Simulation summary

At the r2SCAN level, BaMnSb2 (No. 139) (+1.5% strain along [110], no Poisson relaxation) shows a magnetization M of 0.0 μ_B/atom.
At the PBEsol level, CoFe (Cmm2) (+4.5% biaxial strain in the (010) plane, other dimensions held) shows a magnetization M of 2.2 μ_B/atom. In experiments on unstrained CoFe (CsCl type (B2), Pm-3m), the saturation moment per atom is 2.35 μB (atomically ordered).
According to RPBE, Fe3Co6InAl2 (No. 71) ((001) biaxial strain, ε = -3.6%) has a magnetization M of 1.2 μ_B/atom.
According to rev-vdW-DF2, ZnFeSe2 (P-4m2) has a magnetization M of 0.0 μ_B/atom.
At the PBEsol level, Mn2Ta2O7 (No. 227) (FM state) shows a magnetization M of 0.9 μ_B/atom.
At the r2SCAN level, TiNbO4 (No. 113) shows a magnetization M of 0.2 μ_B/atom.
At the PBE level, HfCrN2 (No. 156) shows a magnetization M of 0.5 μ_B/atom.
At the PBE level, W2CoAg (No. 47) (with the lattice vectors of Ru2CoAg) (remark: doubtful) shows a magnetization M of 0.0 μ_B/atom.
At the PBEsol level, ScMn6Sn6 (No. 191) (FM state) shows a magnetization M of 1.0 μ_B/atom.
At the PBEsol level, Fe3Co3Pt2 (No. 47) shows a magnetization M of 1.8 μ_B/atom.
According to PBEsol, CuZn4O5 (R3m) has a magnetization M of 0.0 μ_B/atom.
At the revPBE level, NaLiCr2F8 (No. 71) ((100) biaxial strain, ε = +1.6%) shows a magnetization M of 0.5 μ_B/atom.
According to LAK, MnFe2PdNi8 (No. 99) has a magnetization M of 1.4 μ_B/atom.
According to r2SCAN, NaFe2AgF7 (No. 74) has a magnetization M of 0.8 μ_B/atom.
According to LDA, VSnSe2S2 (No. 156) (uniaxially strained by -1.5% along [1-100]) has a magnetization M of 0.2 μ_B/atom.
At the PBEsol level, Mn3Cu3ZnAl5 (No. 99) shows a magnetization M of 0.5 μ_B/atom.
At the PBE level, CsTiICl2 (No. 123) (uniaxially strained by -2.25% along [100]) shows a magnetization M of 0.4 μ_B/atom.
According to LDA, IrRh2Co9 (P-62m) (+2.25% biaxial strain in the (0001) plane, other dimensions held) has a magnetization M of 1.3 μ_B/atom.
At the LAK level, Li8IrO6 (R-3) (at 2.5 GPa) shows a magnetization M of 0.1 μ_B/atom.
At the PBE level, Co3Ir (Pmm2) (+3% biaxial strain in the (001) plane) shows a magnetization M of 1.4 μ_B/atom.
At the PBE level, KRbMn2F6 (No. 225) ((001) biaxial strain, ε = +1.5%) shows a magnetization M of 0.0 μ_B/atom.
At the PBE+U level, KLiMnF4 (No. 173) shows a magnetization M of 0.7 μ_B/atom.
At the PBEsol level, Ca2FeNiO6 (No. 123) shows a magnetization M of 0.4 μ_B/atom.
According to TPSS, Sr2TiRuO6 (No. 87) has a magnetization M of 0.2 μ_B/atom.
At the PBEsol level, NaCrSe2 (No. 12) (at p = 1 GPa) (remark: not the ground state) shows a magnetization M of 0.0 μ_B/atom. Experimentally, NaCrSe2 (R-3m) at ambient pressure has a saturation moment per atom of 0.75 μB (single crystal, in a saturating field, 2 K, SQUID magnetometry).
At the PW91 level, Ag2PtNi (No. 156) shows a magnetization M of 0.2 μ_B/atom.
At the PBE level, FePd (No. 166) (under biaxial strain of -3% in the (0001) plane, other dimensions fixed) shows a magnetization M of 1.6 μ_B/atom. Experimentally, unstrained FePd (disordered fcc, Fm-3m) has a saturation moment per atom of 1.5 μB (298 K, atomically disordered).
According to SCAN, Fe2CoNi (No. 10) has a magnetization M of 2.0 μ_B/atom.
At the PBEsol level, a 2D form of MnFeP2O6 shows a magnetization M of 0.9 μ_B/atom.
At the r2SCAN level, AuCu3V4O12 (R-3) shows a magnetization M of 0.1 μ_B/atom.
At the PBEsol level, MnFeCo3Pd3 (No. 166) shows a magnetization M of 1.6 μ_B/atom.
According to LDA, a 2D form of VHfS2Se2 (biaxial in-plane strain ε = +1%) has a magnetization M of 0.2 μ_B/atom.